DFT results

Task: estimate the r2SCAN shifted to the HSE06 gap result for Ba2CuIrO6 (I4/mmm).
Answer: real part of the refractive index at 589 nm with the electric field perpendicular to c 3.80 and refractive index at 589 nm for light polarized along c 2.88

Task: estimate the r2SCAN+U result for FeAl2O4 (iron aluminate) (I4_1/amd, tetragonal).
Answer: Fe 3d orbital occupancy per atom 6.2, occupied Fe 3d band centre relative to the VBM -3.52 eV, Al 3p orbital occupancy per atom 0.7, occupied Al 3p band centre relative to the VBM -5.92 eV, O 2p orbital occupancy per atom 5.2 and occupied O 2p band centre relative to the VBM -4.95 eV

Task: estimate the r2SCAN+rVV10 result for K2C6O4Br2·2H2O (P21/c).
Answer: K 3p orbital occupancy per atom 6.0, occupied K 3p band centre relative to the VBM -12.44 eV, H 1s orbital occupancy per atom 0.4, occupied H 1s band centre relative to the VBM -7.71 eV, C 2p orbital occupancy per atom 2.2 and occupied C 2p band centre relative to the VBM -5.73 eV

Task: estimate the r2SCAN+U result for K3Zn2MnF9 (P4/mmm).
Answer: average net Bader charge per K atom 0.90 e, average net Bader charge per Zn atom 1.51 e, average net Bader charge per Mn atom 1.64 e and average net Bader charge per F atom -0.82 e

Task: estimate the r2SCAN+SOC result for Ba2BiScS5 (barium bismuth scandium sulfide) (Cmc2_1, orthorhombic).
Answer: spin-orbit-induced spin splitting in the valence band 3 meV, spin-splitting energy ΔE (CB) 74 meV and conduction band spin splitting parameter α_c 0.45 eV Å

Task: estimate the r2SCAN+U result for Ca2FeNpO6 (calcium iron neptunium oxide) (P-1, triclinic).
Answer: density of states effective mass for electrons 6.2 mₑ, N_c at 300 K 3.8e+20 cm^-3, E(next same-spin CB) − E(lowest CB) 0.03 eV, ΔE from CBM to opposite-spin CBM 0.11 eV, effective mass (holes) 4.8 mₑ and hole DOS mass m_dh 5.9 mₑ

Q: What does DFT (r2SCAN) give for the Mg-Ga compound Mg3Ga7 (C2/m, monoclinic)?
A: The plasma frequency ω_p is 7.95 eV, the √⟨v_F²⟩ is 11.4 ×10⁵ m/s, the electrical resistivity times electron MFP is 9.40 ×10⁻¹⁶ Ω m², the plasma frequency along the direction where it is lowest is 7.56 eV, the ħω_p (max) is 8.28 eV and the resistivity scaling figure of merit ρλ for the best axis is 8.66 ×10⁻¹⁶ Ω m².

Task: estimate the DFT (r2SCAN) result for Tl4Si5O12 (C2/c).
Answer: average volume per atom 16.9 A^3/atom
When it is measured, the volume is 16.57 Å³/atom (293 K, diffraction).

Q: What does DFT (r2SCAN) give for Cd2ZrSnO6 (cadmium zirconium tin oxide) (R3, rhombohedral)?
A: The average volume per atom is 12.7 A^3/atom.

Q: What does DFT (r2SCAN) give for the Y-Mg-Ni compound YMgNi4 (F-43m, cubic)?
A: The theoretical band gap is 0.00 eV.

Q: What does DFT (r2SCAN) give for SrPtGe3 (strontium platinum germanide) (I4mm, tetragonal)?
A: The shear modulus of elasticity is 38.8 GPa, the elastic modulus (E) is 102 GPa, the Poisson's ratio ν is 0.31, the density is 8.07 g/cm³, the bulk modulus (K) is 89.1 GPa and the elastic anisotropy (universal index) is 0.04.

Q: What does r2SCAN+U give for Sc3TiO6 (scandium titanium oxide) (P-1, triclinic)?
A: The second-order elastic constant C24 is 3.4 GPa, the second-order elastic constant C25 is -8.8 GPa, the second-order elastic constant C26 is -15.5 GPa, the second-order elastic constant C34 is -5.3 GPa, the second-order elastic constant C35 is 3.0 GPa and the second-order elastic constant C36 is -6.8 GPa.